Th2Cu (space group I4/mcm) by DFT-PBEsol => cell volume per atom 24.3 Å^3/atom; vs measured: volume = 26.00 Å³/atom (diffraction)
ZrCoGa (space group Imma) by DFT-r2SCAN => cell volume per atom 15.5 Å^3/atom